formula, symmetry, theory, remark, magnetic moment [Bohr magnetons per atom], expt.
AcAlPt2, Pnma, r²SCAN, -, 0.0, -
BeHg4Se5, I-4, r2SCAN+rVV10, -, 0.0, -
1T-PtSe2, P-3m1, vdW-DF-cx, -, 0.0, -
AsLaPt3, P4/nmm, r²SCAN, -, 0.0, -
Zr3Al3C5, P63/mmc, LDA, -, 0.0, -
Nd3Si6N11, P4bm, r²SCAN, 4f moments left out, 0.0, -
Ba3NiNb2O9, P-3m1, r²SCAN, -, 0.0, "saturation moment per atom 0.1467 μB (polycrystal, in a saturating field, 1.4 K, high-field DC magnetization)"
η2-AlCu, -, r²SCAN, -, 0.0, -
Al6In17O36Y, P1, r²SCAN, -, 0.0, -
Be15HgS8Te8, C2, r2SCANh, -, 0.0, -
AuSbS, Pnma, r2SCAN+rVV10, -, 0.0, -
PbBiVO5, C2/m, r²SCAN, -, 0.0, -